With PBE, we obtain for Ti2NbAl5 (P4/mmm) a near-Fermi-level density of states (DOS, window half-width ≈ 0.2 eV) of 0.463 states/eV per atom. Calculations on wurtzite CdTe (P6_3mc) with PBEsol yield a mass density of 5.821 g cm⁻³, a mean distance to the closest neighbouring atom of 2.811 angstrom, a unit-cell edge length a of 4.585 angstrom, a c-axis lattice parameter of 7.520 angstrom and an average of the 4 shortest interatomic distances from the Cd site of 2.812 angstrom. Measurements on it find a density of 5.9 g/cm³ (wurtzite, 300 K) and a = 4.57, c = 7.47 Å (hexagonal). With LDA, we obtain for SnGeSi4 (I-4m2) (remark: doubtful: the gap is so narrow that the bands may be inverted) a m_h* (harmonic average over directions) of 0.166 mₑ. With LDA, we obtain for Pd2Cd3 (P-3m1) (remark: without LO-TO splitting) an ω_max(Γ) of 200 cm⁻¹. Calculations on face-centered cubic Al (at 10 GPa) with PBEsol yield a near-Fermi-level density of states (DOS, window half-width ≈ 0.2 eV) of 0.351 states/eV per atom, an average Fermi velocity of 14.78 10⁵ m/s, a Voigt–Reuss–Hill shear modulus of 54.66 GPa, a Hill Young's modulus E_H of 143.1 GPa, an elastic constant C11 of 184.4 GPa and an elastic constant C12 of 94.96 GPa. Experimentally, Al (fcc, Fm-3m) at ambient pressure has a shear modulus of 26 GPa, a Young's modulus of 70 GPa, a C11 of 108.2 GPa (single crystal, 298 K) and a C12 of 61.3 GPa. Calculations on MgGeN2 (R3m) with PBEsol yield an average volume per atom of 12.0 Å3/atom. Calculations on VMoN (I4_1md) with r2SCAN yield a formation enthalpy of -0.68 eV per atom. With PBEsol, we obtain for MoTiN2 (R3m) (remark: doubtful) a c-axis Drude plasma frequency of 1.764 eV and a ρλ along the c-axis of 42.22 10⁻¹⁶ Ω m². With PBEsol, we obtain for Cu2InAlO4 (R-3m) a CBM effective mass of 0.53 mₑ. With PBEsol, we obtain for NbRuNiAl (P4mm) (remark: without LO-TO splitting) an ω_max(Γ) of 329 cm⁻¹. With PBEsol, we obtain for Al2PSb (P3m1) (at 2 GPa) (remark: doubtful: the gap is so narrow that the bands may be inverted) a CBM effective mass of 0.17 mₑ. With PBEsol, we obtain for HfPdPb (F-43m) a bulk modulus B_0 of 126 GPa. Calculations on anatase TiO2 (I4_1/amd) (at 2.5 GPa) with PBE yield an average volume per atom of 11.6 Å3/atom. Experiment gives TiO2 (I41/amd) at ambient pressure a volume of 11.36 Å³/atom (diffraction). Calculations on β-Sn (I41/amd) (+1.6% biaxial strain in the (001) plane) with PBEsol (remark: doubtful) yield an elastic strain energy of 3.106 meV atom⁻¹. Calculations on Li7Mg (P-6m2) with PET-OMAD-S (machine-learned potential) yield a bulk modulus B_0 of 15 GPa. With EAM (force field), we obtain for TiCuAl2 (P-6m2) (remark: without LO-TO splitting) an ω_max(Γ) of 288 cm⁻¹.